{"compound": "2H-molybdenum ditelluride", "system": "-1.5% [1-100] uniaxial strain", "method": "rVV10", "remark": "without LO-TO splitting", "ω_max(Γ) [cm^-1]": 274, "measured": "unstrained MoTe2 (P63/mmc): highest zone-centre phonon 290 cm⁻¹ (micro-Raman)"}
{"compound": "TiTe3 (titanium tritelluride)", "space_group": "P2_1/m", "system": "under 8 GPa pressure", "method": "r²SCAN-L", "DOS near EF (about ±0.2 eV) [states/eV per atom]": 0.360}
{"compound": "ZnAgIn2Al6", "space_group": "Amm2", "method": "BEEF-vdW", "vL (polycrystal) [km s⁻¹]": 4.474, "speed of sound (shear waves, polycrystal) [km s⁻¹]": 2.427, "Debye temperature ΘD from the average sound velocity [K]": 296.0}
{"compound": "rhombohedral lithium niobate", "space_group": "R3c", "system": "ε_biax = +2% in the (0001) plane", "method": "r2SCAN", "remark": "without LO-TO splitting", "ω_max(Γ) [cm^-1]": 882, "measured": "unstrained LiNbO3 (R-3): highest zone-centre phonon 738 cm⁻¹ (powder, Raman scattering)"}
{"compound": "zinc blende mercury telluride", "system": "-1.5% [110] uniaxial strain", "method": "Stillinger-Weber (force field)", "cell volume per atom [A^3/atom]": 34, "measured": "unstrained HgTe (F-43m): volume 33.85 Å³/atom (diffraction)"}
{"compound": "Ag4Ca2Ba2As3P", "space_group": "Cm", "method": "GAM", "remark": "doubtful: it includes the strain energy of another functional's geometry", "formation energy from the elements [eV/atom]": -0.4}
{"compound": "FeZn5", "space_group": "R32", "method": "r2SCAN", "remark": "not the ground state", "total magnetic moment per atom [μB/atom]": 0.4}
{"compound": "Ca3SeC3", "space_group": "P-6m2", "method": "PBEsol", "calculated minimum vertical band gap [eV]": 1.917}